Benchmark for Gd3Ga5O12 (Ia-3d)

Highest zone-center phonon (calculated without LO-TO splitting): calculated: r2SCAN 734 cm⁻¹ | measured: 740.4 cm⁻¹ (295 K, Raman)
Poisson's ratio: calculated: PET-OMat-S (machine-learned potential) 0.281; PBE0 0.281; PBEsol 0.292; r2SCAN 0.286; optB86b-vdW 0.29; r²SCAN0 0.283; revPBE+D3 0.286; r²SCAN+D3 0.288; HSE06 0.281; HSE06+D3 0.286; vdW-DF3-opt2 0.288; BEEF-vdW 0.277; r²SCAN+D4 0.288; AM05 0.287 | measured: 0.281 (garnet, single crystal, 298 K, Hill average of single-crystal constants, adiabatic, ultrasonic pulse); 0.282 (garnet, single crystal, 293 K, Hill average of single-crystal constants, adiabatic, ultrasonic pulse)
Density: calculated: PBEsol 7.142 g/cm³; BEEF-vdW 6.77 g/cm³; r2SCAN 7.1 g/cm³; HSE06 7.09 g/cm³ | measured: 7.02 g/cm³ (garnet, given as specific gravity); 7.1 g/cm³; 7.05 g/cm³ (garnet, from specific gravity)